## orthorhombic In2Ga2P3As (space group Pmm2), +2% uniaxial strain along [100], other dimensions held
PET-OMAD-S (machine-learned potential) results
E_strained − E_unstrained: 3.389 meV per atom
tension-positive uniaxial stress: 2.290 GPa

## VOBr, sheet
r2SCAN results
mean nearest-neighbour (NN) spacing: 2.155 Å
thickness between the outermost atoms: 5.499 Å
cell parameter a: 3.427 Å
b-axis lattice constant: 3.773 Å
avg. NN distance at the V site (4 neighbors): 2.039 Å

## hexagonal KO (space group P-62m)
PBEsol results
effective mass of electrons: 0.84 m₀

## tetragonal RhCoAl2 (space group P4/mmm), +1.5% uniaxial strain along [100]
SCAN results
mean density of states in a window of roughly ±0.2 eV centred on E_F: 0.340 states/eV per atom
average v_F: 3.705 10⁵ m/s

## trigonal CdZnSSe (space group P3m1), +2% biaxial strain in the (0001) plane
Stillinger-Weber (force field) results
remark: without LO-TO splitting
highest optical phonon frequency at Γ: 411 cm-1

## tetragonal SrCaGaTaO6 (space group I-4)
r2SCAN results
calculated bandgap: 4.72 eV

## Bi4S3Se3, 2D sheet
PBE0@PBE results
calculated minimum vertical band gap: 2.461 eV

## rhombohedral Cd2PI (space group R3m)
PBE0 results
calculated minimum vertical band gap: 1.466 eV

## 2H-AlN, -1% biaxial strain in the (0001) plane
MACE-MPA-0 (machine-learned potential) results
remark: without LO-TO splitting
highest optical phonon frequency at Γ: 732 cm-1
measured: AlN (F-43m): highest zone-centre phonon = 646 cm⁻¹ (film, infrared spectroscopic ellipsometry)

## tetragonal Cd2ZnS2Se (space group I-4m2), +1% biaxial strain in the (001) plane
LDA results
remark: without LO-TO splitting
highest optical phonon frequency at Γ: 304 cm-1

## tetragonal SrTiO3 (space group P4mm)
PBE results
minimum optical phonon frequency ω_min at the Γ point (imaginary modes negative): -69.68 cm-1
average high-frequency dielectric constant: 6.001
n_∞ (orientational average): 2.450
optical birefringence (extraordinary minus ordinary): -0.099
measured: SrTiO3 (cubic perovskite, Pm-3m): electronic permittivity = 5.1 (single crystal, ellipsometry); SrTiO3 (cubic, Pm-3m): refractive index = 2.41 (mean index); SrTiO3 (phase not stated): size of the birefringence = 0.0024 (single crystal, fully 18O-substituted, approximate low-temperature maximum, under 1.40 kV/cm along [110], rotating analyzer)

## γ-Fe2SiO4 (space group Fd-3m), on the lattice of Co2SiO4
PBE results
magnetic moment: 1.14 Bohr magnetons per atom

## Sn3SiO8 (space group P2/m), at 10 GPa
PBEsol results
orientationally averaged effective hole mass (harmonic average): 1.495 m₀

## monoclinic ZrWO5 (space group C2), Amm2 order
MACE-MPA-0 (machine-learned potential) results
atomic volume: 15.0 Å³/atom

## ZnIn2S4, 2D sheet
PBEsol results
remark: doubtful
work function: 4.50 eV

## trigonal ScCu2GaO4 (space group P-3m1), at 6 GPa
PBEsol results
minimum optical phonon frequency ω_min at the Γ point (imaginary modes negative): 39.73 cm-1
average high-frequency dielectric constant: 6.155
n_∞ (orientational average): 2.481

## rhombohedral HgZnS2 (space group R3m), +3% biaxial strain in the (0001) plane
PBE results
cell parameter a: 4.149 Å
lattice parameter c: 19.58 Å
density: 5.633 g/cm^3
mean nearest-neighbour (NN) spacing: 2.437 Å
distance from zinc to the closest atom in its first coordination shell: 2.345 Å
maximum first-shell Zn–neighbour separation r_max: 2.481 Å

## ScAu2 (space group Fd-3m)
PBEsol results
calculated bandgap: 0.00 eV

## B8 AlAs, at 4 GPa
PBEsol results
atomic volume: 17.3 Å³/atom
measured: AlAs (F-43m) at ambient pressure: volume = 22.67 Å³/atom (diffraction)

## ScLaCrGa6 (space group F-43m)
r2SCAN results
calculated bandgap: 0.00 eV

## orthorhombic AuAg9In2 (space group Cmmm), at 3 GPa
r2SCAN results
atomic volume: 17.6 Å³/atom

## tetragonal Ti2CS2 (space group I4/mmm), +3.38% shear strain between [110] and [001]
rVV10 results
calculated bandgap: 0.00 eV

## TiV2N3 (space group I4/mmm)
PBEsol results
minimum optical phonon frequency ω_min at the Γ point (imaginary modes negative): 131.2 cm-1

## monoclinic MnGaSe2Cl (space group P2/m)
MS2 results
remark: not the ground state
magnetic moment: 1.00 Bohr magnetons per atom

## rhombohedral Ge2SiN4 (space group R3m)
PET-OMAD-S (machine-learned potential) results
formation energy: -0.45 eV per atom

## monoclinic KFeTe2 (space group C2/c), +1.5% biaxial strain in the (010) plane
PBE results
magnetic moment: 0.00 Bohr magnetons per atom

## trigonal SnPb9Si6 (space group P3m1)
PW91 results
mean density of states in a window of roughly ±0.4 eV centred on E_F: 0.355 states/eV per atom

## rhombohedral Mg2PBr (space group R3m)
PBE+D3(BJ) results
elastic stiffness coefficient c33: 36.36 GPa
elastic stiffness coefficient c44: 8.23 GPa
Poisson's ratio ν_H in the Hill approximation: 0.341
polycrystalline longitudinal elastic wave velocity v_l: 4.339 km s⁻¹
S-wave velocity of the polycrystalline material: 2.131 km s⁻¹
Debye characteristic temperature from elastic data: 239.1 K

## C (space group R-3)
PET-OMat-S (machine-learned potential) results
Voigt–Reuss–Hill shear modulus: 471.6 GPa
VRH Young's modulus: 978.0 GPa
elastic stiffness coefficient c11: 1058 GPa
elastic stiffness coefficient c12: 24.53 GPa
elastic stiffness coefficient c13: 43.75 GPa
elastic stiffness coefficient c33: 842.3 GPa
measured: C (diamond, Fd-3m): shear modulus = 536 GPa (Voigt average of single-crystal constants), Young's modulus = 1200 GPa (approximate value)

## hexagonal MgZn2O3 (space group P6_3mc), at 3 GPa
PW91 results
effective mass of electrons: 0.23 m₀

## cubic SiPd (space group F-43m)
PBE results
atomic volume: 20.4 Å³/atom
measured: SiPd (Pnma): volume = 14.65 Å³/atom (diffraction)

## trigonal YAgV3O8 (space group P3m1)
PBE+U results
maximum site-projected spin moment: 1.050 μB